Computed values

Task: estimate the DFT (PBE) result for ZrWCB (R3m, #160).
Answer: DOS within ~0.2 eV of EF 0.403 states/eV per atom and average electron speed at the Fermi level 4.508 10⁵ m/s

Task: estimate the DFT (PBE) result for V3Fe3C4 (Amm2).
Answer: length of lattice vector a 2.980 angstrom, b-axis length 7.755 angstrom and cell length c 7.974 angstrom

Task: estimate the vdW-DF-cx result for BiSe2 (P63/mmc, #194) (remark: doubtful: it includes the strain energy of another functional's geometry).
Answer: formation energy per atom -0.1 eV/atom

Q: What does DFT-LDA give for CsRbTeI6 (F-43m, #216) (uniaxially strained by +4.5% along [001], zero transverse strain)?
A: The strain-induced change in total energy is 5.666 meV per atom and the uniaxial normal stress (compression negative) is 0.928 GPa.

Task: estimate the r2SCAN meta-GGA result for Si5Ge3Sn2 (R3m, #160) (uniaxial strain ε = -2.4% along [0001]).
Answer: mean ε_trans 0.451 %

Q: What does DFT (PBE) give for Dy3Mn2Sn9 (Immm, #71)?
A: The length of lattice vector a is 4.307 angstrom, the b-axis length is 12.80 angstrom and the cell length c is 12.86 angstrom.

Q: What does DFT-LDA give for an isolated sheet of InBCO (remark: doubtful)?
A: The ionization potential (IP) is 7.5 eV.

Task: estimate the DFT (PBEsol) result for 2H-SiC.
Answer: bulk modulus B0 223 GPa
Experiment gives SiC (phase not stated) a bulk modulus of 221 GPa.

Q: What does DFT (PBEsol) give for HfGeTiSiO8 (I-4m2, #119)?
A: The average volume per atom is 11 A^3/atom.

Task: estimate the revPBE result for ε-TiO (remark: doubtful).
Answer: DOS within ~0.2 eV of EF 0.129 states/eV per atom

Q: What does PET-OMAD-S+D3(BJ) (machine-learned potential) give for CaMg7Sn4 (P-43m, #215)?
A: The formation energy per atom is -0.3 eV/atom.

Q: What does DFT (PBEsol) give for LiGa (Fd-3m) (on the lattice of LiAl) (remark: doubtful)?
A: The DOS within ~0.2 eV of EF is 0.162 states/eV per atom.

Q: What does PBE+D3(BJ) give for MoWP2I2 (P-6m2, #187) (external pressure of 3 GPa)?
A: The volumetric strain is -3.733 %.

Q: What does DFT (PBEsol) give for CoNiSi2 (P4/mmm) (on the lattice of CoPtSi2)?
A: The DOS within ~0.2 eV of EF is 0.657 states/eV per atom, the average electron speed at the Fermi level is 3.708 10⁵ m/s, the spin polarisation in the vicinity of the Fermi level is -36.21 % and the maximum local spin moment is 0.418 μ_B.

Q: What does SevenNet-l3i5 (machine-learned potential) give for AlInO3 (R-3c, #167)?
A: The C44 is 86.59 GPa, the ν (Hill average) is 0.341, the longitudinal sound velocity vl (polycrystalline) is 6.407 km s⁻¹, the transverse sound velocity vt of the polycrystalline aggregate is 3.149 km s⁻¹ and the Debye temperature ΘD from the average sound velocity is 484.4 K.

Q: What does r2SCAN meta-GGA give for ScFe5 (P6/mmm, #191)?
A: The DOS within ~0.2 eV of EF is 0.764 states/eV per atom, the spin polarisation in the vicinity of the Fermi level is -61.62 % and the maximum local spin moment is 2.611 μ_B.

Q: What does r2SCAN+SOC give for LiAgAsCl (Pmmn, #59) (remark: doubtful: the k-mesh, or the interpolation on it, may be too coarse)?
A: The DOS within ~0.2 eV of EF is 0.213 states/eV per atom.

Task: estimate the DFT (PBE) result for In3GaN4 (P3m1, #156) (remark: doubtful: it includes the strain energy of another functional's geometry).
Answer: energy difference ΔE with respect to the P2/m phase -285.7 meV per atom

Q: What does DFT (PBE) give for GaBAsSb (R3m, #160)?
A: The average volume per atom is 21 A^3/atom.

Task: estimate the AM05 result for GeSiO4 (P2, #3) (remark: doubtful).
Answer: hole conductivity effective mass (directional harmonic mean) 4.870 m0

Task: estimate the r2SCAN meta-GGA result for PbHg2SeTe2 (Imm2, #44).
Answer: CBM effective mass 0.22 m0

Q: What does DFT (PBE) give for Dion–Jacobson layered perovskite CsLaNb2O7?
A: The average volume per atom is 16 A^3/atom.
In the lab, CsLaNb2O7 (P4/mmm) shows a volume of 15.49 Å³/atom (296 K, diffraction).

Q: What does RPBE give for Na2Hf2O5 (P4/mmm, #123) (remark: doubtful: it includes the strain energy of another functional's geometry)?
A: The formation energy per atom is -2.6 eV/atom.

Task: estimate the HSE06 hybrid DFT result for an isolated sheet of GeSn3O4 (remark: doubtful).
Answer: ionization potential (IP) 5.9 eV

Task: estimate the DFT (PBEsol) result for SnSi3C4 (P3m1) (+1.5% biaxial strain in the (0001) plane).
Answer: strain-induced change in total energy 7.724 meV per atom and average in-plane normal stress (+ tensile, − compressive) 6.872 GPa

Q: What does DFT (PBE) give for NaCuTiN2 (P-4m2, #115)?
A: The theoretical smallest direct gap is 1.443 eV.

Q: What does DFT (PBEsol) give for RuNbO4 (P21/c) (remark: doubtful)?
A: The DOS within ~0.4 eV of EF is 0.590 states/eV per atom and the spin polarisation in the vicinity of the Fermi level is -12.78 %.

Q: What does r2SCAN meta-GGA give for Hg4STe2Se (Pmm2) (on the lattice of Cd4STe2Se)?
A: The theoretical VBM–CBM gap is 0.0 eV.

Task: estimate the DFT (PBE) result for WMo3S6Se2 (Cm, #8) (+4.5% biaxial strain in (100), no Poisson relaxation) (remark: doubtful: the gap is so narrow that the bands may be inverted).
Answer: hole conductivity effective mass (directional harmonic mean) 0.685 m0

Task: estimate the DFT (PBE) result for Li2SrTa2O7 (I4/mmm, #139) (uniaxial strain ε = +1.5% along [001]).
Answer: length of lattice vector a 3.970 angstrom, cell length c 18.77 angstrom, mass density 6.462 g/cm^3, average nearest-neighbor distance 2.055 angstrom, shortest O–X distance (X in the first shell) 1.900 angstrom and distance from O to its farthest first-shell neighbor 2.129 angstrom
When unstrained Li2SrTa2O7 (I4/mmm) is measured, a = 3.95, c = 18.2 Å (diffraction).

Task: estimate the DFT-LDA result for MoWO5 (I4mm).
Answer: mass density 4.920 g/cm^3, average nearest-neighbor distance 1.861 angstrom, length of lattice vector a 5.199 angstrom, cell length c 8.987 angstrom and mean distance d_avg of the 5 nearest atoms from the Mo site 1.877 angstrom

Task: estimate the optB88-vdW result for wurtzite BN.
Answer: hole conductivity effective mass (directional harmonic mean) 0.705 m0